| Compound | Space group | System | Theory | Result | lab value |
|---|---|---|---|---|---|
| AlNbC2 | P-6 | - | r2SCAN+rVV10 | density of states within about 0.4 eV of the Fermi level 0.431 states/eV per atom | - |
| CaNa2OF2 | #123 | biaxially strained by +1% in the (001) plane | DFT (PBE) | volume 17 Å³/atom | - |
| InNbO4 (indium niobium oxide) | #65 | biaxially strained by +3.6% in the (010) plane | DFT (PBEsol) | lattice constant a 7.006 Å; lattice constant b 6.836 Å; lattice constant c 3.248 Å; density 5.801 g/cm³; mean distance to the nearest neighbour 2.040 Å; shortest distance from In to its first shell of neighbours 2.182 Å | - |
| TiO2 | Fd-3m | -1.6% uniaxial strain along [001] | HSE06 hybrid DFT | calculated smallest direct gap 4.739 eV | unstrained TiO2 (anatase, I41/amd): smallest direct gap 3.98 eV (experiment quoted from earlier work) |